First-principles data

HSE06 hybrid DFT run on LaInO (P4/nmm) finished: volume = 23.9 Å³ per atom
r2SCAN meta-GGA run on orthorhombic palladium diselenide finished: computed band gap = 0.36 eV [experiment: band gap = 0.4 eV (distorted pyrite-type orthorhombic)]
r2SCAN meta-GGA run on (001) Li2CdTiO4 surface (I-42m) (remark: may be polar) finished: surface energy = 2.08 J/m²
HSE06 hybrid DFT run on LiCuAl2S4 (I-4) finished: computed least direct gap = 3.63 eV
r2SCAN meta-GGA run on ZrNbP (Pnma) finished: net magnetic moment = 0.00 μB per atom
r2SCAN meta-GGA run on Tb6As5 (C2/m) finished: bulk modulus = 71 GPa
r2SCAN meta-GGA run on (111) Zr6Co23 surface (Fm-3m) finished: surface energy = 2.47 J/m²
r2SCAN meta-GGA run on Li2GeO3 (C2/c) finished: volume = 8.4 Å³ per atom [experiment: Li2GeO3 (Cmc21): volume = 10.66 Å³/atom (diffraction)]
r2SCAN meta-GGA run on diniobium trioxide (Nb2O3) (C2/c), (100) facet finished: surface energy = 1.36 J/m²
r²SCAN+rVV10 run on CsPt2Te3 (R-3m) finished: formation energy = -0.68 eV per atom
r2SCAN meta-GGA run on Ag3Cd (I4/mmm) finished: density = 10.09 g/cm³, energy above competing phases = -4 meV/atom, cohesive energy = 2.47 eV/atom, states at Fermi level = 0.26 per eV per atom
DFT (PBEsol) run on Ni2AlGe3 (P-4m2) finished: formation energy = -0.35 eV per atom
r²SCAN+rVV10 run on BaMg2S3 (Immm) finished: net magnetic moment = 0.00 μB per atom
r²SCAN+rVV10 run on YBiTe (P4/nmm) finished: net magnetic moment = 0.00 μB per atom
r2SCAN meta-GGA run on (10-12) Er5Ge3C surface (P63/mcm) finished: surface energy = 1.15 J/m²
r2SCAN meta-GGA run on NiIrP (F-43m) finished: computed band gap = 0.00 eV
Boltzmann equation in r²SCAN+rVV10 run on MgZn2P2 (P42/nmc), temperature: 300 finished: mean lattice thermal conductivity in r2SCAN with dispersion forces at 300 K = 2.11 W/(m K), lattice thermal conductivity in its worst direction at 300 K by the Boltzmann equation in r2SCAN = 2.11 W/(m K), ratio of the best direction's lattice thermal conductivity to the worst's at 300 K by the Boltzmann equation in r2SCAN = 1.00, mean width of the phonons, as a share of their frequency, at 300 K by the Boltzmann equation in r2SCAN = 3.40 %, share of the lattice thermal conductivity that is tunnelling between modes at 300 K by the Boltzmann equation in r2SCAN = 16.00 %
phonons alone in r²SCAN, at 300 K run on Ti3Ni4P4 (Immm), spin-orbit: if heavy finished: phonon-limited resistivity at 300 K = 48.22 μΩ cm, mean free path of electrons at 300 K = 4.0 nm
derived from Eliashberg theory (on r²SCAN's linear response, with PBEsol's spin-orbit correction) run on Ta4N5 (I4/m) finished: depairing current density without defects = 86.7 MA/cm²
r2SCAN meta-GGA run on MgGaO(BO3) (Pnma) finished: lattice thermal conductivity along a at 300 K by the Boltzmann equation in r2SCAN = 6.31 W/(m K), lattice thermal conductivity along b at 300 K by the Boltzmann equation in r2SCAN = 10.36 W/(m K), lattice thermal conductivity along c at 300 K by the Boltzmann equation in r2SCAN = 7.26 W/(m K), free path beyond which half of the heat is carried at 300 K by the Boltzmann equation in r2SCAN = 33.7 nm, mean lattice thermal conductivity with one isotope of each element at 300 K by the Boltzmann equation in r2SCAN = 8.14 W/(m K), share of the heat-carrying phonons' scattering that is by four-phonon collisions at 300 K by the Boltzmann equation in r2SCAN = 6.5 %
AMSET without the carriers' screening of phonons (r²SCAN's bands fitted to HSE06's, with spin-orbit coupling) run on Bi3InSe6 (R3m) finished: share of polar phonons in the pure crystal's scattering of electrons at 300 K = 92 %, ratio of the best axis's peak power factor with electrons at 300 K by AMSET to the worst axis's at that doping = 787.8, peak power factor with electrons at 300 K by AMSET along the best axis = 4.6 μW/(cm K²), conductivity with 10¹⁹ electrons per cm³ at 300 K by AMSET = 203 S/cm, mobility with 10¹⁹ electrons per cm³ at 300 K by AMSET = 127 cm²/(V s)
r²SCAN+rVV10 run on Sc5GeTe4 (R-3m) finished: formation energy = -1.26 eV per atom
r2SCAN meta-GGA run on InV2O5 (C2/c) finished: density = 5.55 g/cm³, energy above competing phases = 46 meV/atom, cohesive energy = 5.61 eV/atom
r2SCAN meta-GGA run on (111) RbLaSe4 surface (P4/nbm) finished: surface energy = 0.38 J/m²